Calculated properties

r²SCAN+U gives copper bismuth oxide in P4/ncc an enthalpy of formation of -1.24 eV per atom.

DFT-r2SCAN predicts that HfMnB4 in Cmmm has an enthalpy of formation of -0.67 eV per atom.

DFT-r2SCAN gives GdAu3O6 in R-3 an enthalpy of formation of -1.02 eV per atom.

DFT-r2SCAN gives Mg2Ag3In in P-3m1 an enthalpy of formation of -0.18 eV per atom.

r²SCAN+rVV10 predicts that scandium oxyiodide in Pmmn has an enthalpy of formation of -2.81 eV per atom.

DFT-r2SCAN gives ZnAl$_2$SiN$_4$ in I$\bar{4}$ an enthalpy of formation of -1.26 eV per atom.

DFT-r2SCAN gives ScHfB$_4$ (scandium hafnium boride) in Pmma an enthalpy of formation of -1.00 eV per atom.

DFT-r2SCAN predicts that KBa$_3$Ti$_2$Ta$_2$O$_{12}$ in P$\bar{4}$m2 has an enthalpy of formation of -3.25 eV per atom.

r²SCAN+rVV10 predicts that MgGa$_2$Te$_4$ (magnesium gallium telluride) in Pc has an enthalpy of formation of -0.57 eV per atom.

rev-vdW-DF2 gives NaGaGe$_3$ (sodium gallium germanide) in Pnma an enthalpy of formation of -0.10 eV per atom.

DFT-r2SCAN gives MgCu$_3$ intermetallic in Pm$\bar{3}$m an enthalpy of formation of -0.03 eV per atom.

HSEsol gives Na$_2$PdC$_4$ (sodium palladium carbide) in C2/m an enthalpy of formation of 0.37 eV per atom.

DFT-r2SCAN gives K$_7$Na$_2$LiTe (potassium sodium lithium telluride) in P$\bar{6}$m2 an enthalpy of formation of -0.26 eV per atom.

r²SCAN+rVV10 gives SrGe2S2 in P-3m1 an enthalpy of formation of -1.07 eV per atom.

DFT-r2SCAN gives strontium disilicide in P6$_3$/mmc an enthalpy of formation of -0.39 eV per atom. As measured, SrSi2 (I41/amd) has a formation enthalpy of -120.9 kJ/mol (298 K, Knudsen effusion mass spectrometry and weight loss).

DFT-r2SCAN gives CaDy$_2$Ta$_2$WN$_6$ in Cmcm an enthalpy of formation of -1.47 eV per atom.

DFT-r2SCAN predicts that Rh$_{13}$Al$_2$ intermetallic in P$\bar{1}$ has an enthalpy of formation of -0.26 eV per atom.

DFT-r2SCAN predicts that ReIr intermetallic in Pmma has an enthalpy of formation of -0.32 eV per atom.

HSE06+D3 predicts that BaCu$_2$O$_4$ (barium copper oxide) in P4/mnc has an enthalpy of formation of -1.16 eV per atom.

DFT-r2SCAN gives Cs$_5$TlSc$_2$(BO$_3$)$_4$ in P$\bar{3}$m1 an enthalpy of formation of -2.48 eV per atom.

DFT-HSE06 predicts that Na$_2$Si$_2$S$_5$ in Pbcn has an enthalpy of formation of -0.98 eV per atom.

r²SCAN+rVV10 gives NdBi$_2$ intermetallic in Cmce an enthalpy of formation of -0.79 eV per atom.

DFT-r2SCAN gives AcPb$_3$ intermetallic in Cmcm an enthalpy of formation of -0.44 eV per atom.

DFT-r2SCAN predicts that K3Sr5ThF17 in Pm has an enthalpy of formation of -3.97 eV per atom.